Calculations on tetragonal N5 Nb1 Ti3 Zr1 in I4mm, #107 (ε_biax = -1.5% in the (001) plane) with DFT-PBE yield an a-axis length of 3.046 Å, a lattice constant c of 21.95 Å, a ρ of 6.486 g/cm^3, a nearest-neighbor distance averaged over all atoms of 2.119 Å, a d_min(Ti–first shell) of 2.053 Å and a longest center-to-vertex distance in the Ti coordination polyhedron of 2.241 Å.
With GFN1-xTB (tight binding), we obtain for orthorhombic Al2 As3 Ga1 in Imm2, #44 (ε_biax = +1% in the (001) plane) a volume of 22.6 Å³ per atom.
With revPBE+SOC, we obtain for BaCd4La in F-43m a computed band gap of 0.00 eV.
With PET-OMat-S (machine-learned potential), we obtain for tetragonal lead bromide iodide (PbIBr) in P4/nmm, #129 a volume of 38.2 Å³ per atom.
Calculations on monoclinic Al1 As8 Ga4 In3 in Pm, #6 (ε_biax = -1% in the (001) plane) with PET-OMat-S (machine-learned potential) yield a volume of 25.5 Å³ per atom.
With DFT (LDA), we obtain for Zn2TeS in Cm a ΔH_f of -0.64 eV per atom.
With PET-MAD-S 1.6 (machine-learned potential), we obtain for B3As2Sb in Imm2 (Imm2 order) a volume of 15.1 Å³ per atom.
Calculations on titania(B) with Buckingham (force field) (remark: without LO-TO splitting) yield a highest Γ-point phonon frequency of 922 1/cm. Experimentally, TiO2 (C2/m) has a highest zone-centre phonon of 857 cm⁻¹ (nanostructure, Raman spectroscopy).